We ran r2SCAN meta-GGA on tetragonal F6K2LiNb (I4/mmm) and found that its E_f is -3.08 eV/atom.
When monoclinic BiCdClO2 (P21/m) is calculated with HSE06 hybrid DFT, the calculated direct band gap is 4.30 eV.
We ran HSE06 hybrid DFT on W3N5H3 (R3m) and found that its theoretical density is 10.23 g/cc.
We ran DFT (PBE) on cubic YZr (Pm-3m) and found that its E_f is 0.29 eV/atom.
When K2AgCuF6 (P4/mmm) is calculated with r2SCAN meta-GGA, the E_f is -2.23 eV/atom.
When LiRuB (Fdd2) is calculated with r2SCAN meta-GGA, the E_f is -0.27 eV/atom.
When cubic CuH2Rb (Fd-3m) is calculated with r2SCAN meta-GGA, the E_f is -0.14 eV/atom.
We ran HSE06 hybrid DFT on tetragonal Ba2MoO6Ta (P4/mmm) and found that its calculated band-gap energy is 0.00 eV.
We ran DFT (PBE) on BaLa2MnS5 (I4/mcm) and found that its theoretical density is 4.75 g/cc, its energy relative to the most stable decomposition products is -8 meV/atom and its cohesive energy E_c is 5.15 eV/atom.
We ran r²SCAN+rVV10 on LiLuS2 (R-3m) and found that its total magnetic moment per atom is 0.00 μB/atom.
When α-CdO4S is calculated with HSE06 hybrid DFT, the calculated band-gap energy is 5.26 eV.
We ran HSE06 hybrid DFT on Ca2VO4 (P42/ncm) and found that its E_f is -2.93 eV/atom.
We ran HSE06 hybrid DFT on orthorhombic BaCaPb (Pnma) and found that its E_f is -0.72 eV/atom.
When Li5Al3Mo2O10 (Cmc21) is calculated with r²SCAN+U, the calculated direct band gap is 1.80 eV.
We ran r2SCAN meta-GGA on cubic Pd2ZnZr (Fm-3m) and found that its E_f is -0.67 eV/atom.
When Ba2MnIF5 (C2/m) is calculated with r2SCAN meta-GGA, the total magnetic moment per atom is 0.00 μB/atom.
We ran r2SCAN meta-GGA on tetragonal AgKSe (P4/nmm) and found that its total magnetic moment per atom is 0.00 μB/atom.
We ran DFT (PBE) on KLa2VO5 (I4/mcm) and found that its E_f is -2.70 eV/atom.
We ran r²SCAN+rVV10 on cubic Cs2F6KRh (Fm-3m) and found that its theoretical density is 4.78 g/cc, its energy relative to the most stable decomposition products is -55 meV/atom and its cohesive energy E_c is 4.07 eV/atom. In experiments on Cs2F6KRh (Fm-3m), the density is 4.59 g/cm³ (elpasolite, powder).
We ran r²SCAN+rVV10 on orthorhombic Na2NiO2 (Cmc21) and found that its K_0 is 85 GPa.
When CuH (P63mc) is calculated with r2SCAN meta-GGA, the total magnetic moment per atom is 0.00 μB/atom.
When monoclinic Li2NiO4Rh (P2/m) is calculated with r2SCAN meta-GGA, the theoretical density is 5.57 g/cc, the energy relative to the most stable decomposition products is -11 meV/atom, the cohesive energy E_c is 4.58 eV/atom and the density of states at the Fermi energy is 0.26 per eV per atom.
When cubic Bi4Cs2F12O (F-43m) is calculated with HSE06 hybrid DFT, the calculated band-gap energy is 5.63 eV.
We ran r²SCAN+U on FeUO4 (Pna21) and found that its E_f is -2.62 eV/atom. Measurements on FeUO4 (Pbcn) find a formation enthalpy of -2.763 eV/atom (powder, oxide melt solution calorimetry).